DD-RSH-CAM predicts that Zn2AsBr (space group #115) (in the Zn2PBr lattice) has a computed minimum direct band gap of 2.374 eV.

HSE06 gives SrNiCuZn (space group R3m) a heat of formation of -0.1 eV atom⁻¹.

PBEsol predicts that ScGaZnO4 (space group R3m) (+0.75% biaxial strain in the (0001) plane) has a lowest ω_opt(Γ) (< 0 if imaginary) of 101.9 cm⁻¹, an ε_∞ (isotropic average) of 4.471, a static refractive index n(0) averaged over directions of 2.115 and an extraordinary minus ordinary refractive index of -0.025.

PBEsol predicts that barium strontium bismuth sulfide (BaSrBi2S5) (space group #8) has a computed minimum direct band gap of 1.360 eV.

r²SCAN gives magnesium mercury zinc telluride (Mg2HgZn2Te5) (space group #160) (remark: without LO-TO splitting) a highest-frequency Γ mode without LO–TO splitting of 284 cm⁻¹.

MACE-MPA-0 (machine-learned potential) predicts that Pb3Se2Te (space group #11) has an average volume per atom of 32 A^3/atom.

PBEsol predicts that the Ba-Al compound BaAl3 (space group #47) has a ρ_calc of 3.925 g/cm³, an average nearest-neighbor distance of 2.840 Å, a lattice constant a of 3.120 Å, a cell length b of 3.964 Å, a unit-cell parameter c of 7.467 Å and an Al-site bond distance averaged over the first neighbor shell of 3.154 Å.

r²SCAN predicts that Sn7S2Se2Te3 (space group #166) has a lowest ω_opt(Γ) (< 0 if imaginary) of -76.54 cm⁻¹.

r2SCAN+D3(BJ) predicts that zirconium gold chloride (ZrAuCl6) (space group #2) (biaxial ε_∥ = -2%, (010) plane) (remark: without LO-TO splitting) has a highest-frequency Γ mode without LO–TO splitting of 350 cm⁻¹.

PBEsol gives AgInSeTe (space group Cc) a heat of formation of -0.3 eV atom⁻¹.

HSE06 predicts that the Ta-Cu-In compound TaCu2In (space group #225) (remark: without LO-TO splitting) has a highest-frequency Γ mode without LO–TO splitting of 181 cm⁻¹.

PET-OMAD-S+D3(BJ) (machine-learned potential) predicts that barium lanthanum bismuth oxide (Ba2LaBiO6) (space group #12) (ε_[010] = -1.5%, uniaxial) has a strain energy per atom of 1.380 meV/atom and an axial stress under uniaxial loading (tensile positive) of -1.771 GPa.

HSE06 predicts that Sc4InGaN2 (space group P-6m2) has a computed VBM–CBM gap of 0.0 eV.

r²SCAN predicts that 10H-silicon carbide (space group #156) (pressurized to 16 GPa) has an average volume per atom of 10 A^3/atom. As measured, SiC (P3m1) at ambient pressure has a volume of 10.34 Å³/atom (diffraction).

PBEsol predicts that In3B4P6As (space group R3m) has an average volume per atom of 17 A^3/atom.

PBEsol predicts that hcp Cd (space group P63/mmc) (remark: doubtful) has a unit-cell parameter c of 5.496 Å. As measured, Cd (P63/mmc) has a = 2.979, c = 5.616 Å (hcp, polycrystal, 298 K, powder x-ray diffraction).

PBEsol predicts that beta-lead dioxide (space group #136) (biaxial ε_∥ = +1.2%, (100) plane) has a lowest ω_opt(Γ) (< 0 if imaginary) of 25.12 cm⁻¹.

PBEsol predicts that the Ba-Sr-In compound Ba2SrIn2 (space group #164) has a lowest ω_opt(Γ) (< 0 if imaginary) of 53.33 cm⁻¹.

r2SCAN-L gives strontium cobalt gold carbide (Sr2CoAuC) (space group #123) an average volume per atom of 22 A^3/atom.

PBEsol predicts that strontium lutetium selenide (SrLu2Se4) (space group #227) has an average volume per atom of 30 A^3/atom.

r²SCAN predicts that ErCoZn (space group Imma) (remark: doubtful: it relaxed to a cell whose proportions differ from the given one's by over 8%) has an average volume per atom of 17 A^3/atom.

LDA gives MgBiO3 (space group R-3) an average volume per atom of 13 A^3/atom.

mBEEF gives the Ti-Pt-Ni-Zn compound TiPtNiZn (space group #119) (remark: doubtful: it includes the strain energy of another functional's geometry) a heat of formation of -0.7 eV atom⁻¹.

DD-r2SCANH predicts that magnesium zinc oxide (Mg3ZnO4) (space group #6) has a computed minimum direct band gap of 5.857 eV.